Calculated properties

| Crystal | Symmetry | Method | Volume [Å³ per atom] | expt. |
|---|---|---|---|---|
| tetragonal Sc8Ta | I4/mmm | PET-MAD-S 1.6 (machine-learned potential) | 24 | - |
| monoclinic BaGaSnSb3 | P21/m | r²SCAN | 34 | - |
| tetragonal Hf5Ru4In | P4/mmm | PBEsol | 17 | - |
| Cs2YbCl4 | I4/mmm | MACE-MPA-0 (machine-learned potential) | 37 | - |
| cubic Sr2RuH6 | Fm-3m | SevenNet-l3i5 (machine-learned potential) | 12 | volume = 12.19 Å³/atom (diffraction) |
| Nb5Mo4Ru | P4/mmm | r²SCAN | 17 | - |
| orthorhombic Sc3RhGaAl2Sn2 | Amm2 | r²SCAN+rVV10 | 19 | - |
| monoclinic Mn2HfZr2S8 | C2/m | HSE06 | 22 | - |
| tetragonal CaRh2Al2 | P4/mbm | r²SCAN | 16 | - |
| Ba4HfZrO8 | Cmmm | SevenNet-l3i5 (machine-learned potential) | 17 | - |
| CsRbV2N4 | F-43m | HSE06 | 18 | - |
| monoclinic InFeTa2O8 | Cm | PBEsol | 14 | - |